First-principles data

rVV10 predicts that LaHBrI (R3m) (at 1 gigapascals) (remark: without LO-TO splitting) has a top zone-centre optical mode of 962 cm-1.
PET-MAD-S 1.6 (machine-learned potential) gives PbZn4S3Se2 (C2/m) a cell volume per atom of 19.8 Å3/atom.
SevenNet-0+D3(BJ) (machine-learned potential) gives La2InFeO6 (R-3) (remark: not the ground state) a cell volume per atom of 13.2 Å3/atom.
hybrid DFT (HSE06) predicts that Ga7P5Sb2 (R3m) has a calculated direct band gap of 0.520 eV.
SCAN+rVV10 predicts that BaZnS2O8 (R-3) has a calculated VBM–CBM gap of 6.15 eV.
DFT (LDA) gives ordered HfSi0.75Ge0.25 (Pmm2) a D(E) averaged from about 0.2 eV below to about 0.2 eV above EF of 0.375 states/eV per atom.
DFT (PBEsol) gives trirutile zinc tantalate (uniaxially strained by -1.5% along [001]) a frequency of the lowest Γ-point optical mode (negative values denote imaginary frequencies) of 33.55 cm-1, an ε∞ (isotropic average) of 5.625, a long-wavelength refractive index n∞ averaged over polarisation directions of 2.372 and a signed birefringence (nε − nω) of 0.069.
N12 gives Au2CdSiTe4 (I-42m) a polycrystalline shear modulus in the Voigt-Reuss-Hill approximation of 17.36 GPa, a VRH Young's modulus of 46.74 GPa, a stiffness matrix element C11 of 65.34 GPa, a stiffness matrix element C12 of 43.19 GPa, a stiffness matrix element C13 of 43.97 GPa and a stiffness matrix element C33 of 62.64 GPa.
DFT (r2SCAN) predicts that Hf4RhIn (P4/mmm) has a cell volume per atom of 20.4 Å3/atom.
HSE06+D3 predicts that Ca2Al2Se5 (P-3m1) ((0001)-plane biaxial strain: +1.5%) has a cell parameter a of 4.066 Å, a lattice parameter c of 16.64 Å, a crystallographic density Dx of 3.686 g/cc, an average nearest-neighbor distance of 2.537 Å, a shortest bond length from Ca to its first coordination sphere of 2.861 Å and a longest Ca bond length in the first coordination shell of 2.929 Å.
DFT (PBEsol) gives Zn2BC2 (I4/mmm) a frequency of the lowest Γ-point optical mode (negative values denote imaginary frequencies) of 125.7 cm-1.
DFT (r2SCAN) gives BiNbO4 (bismuth niobate) (C2/c) a cell volume per atom of 13.2 Å3/atom. In experiments on BiNbO4 (P-1), the volume is 13.55 Å³/atom (diffraction).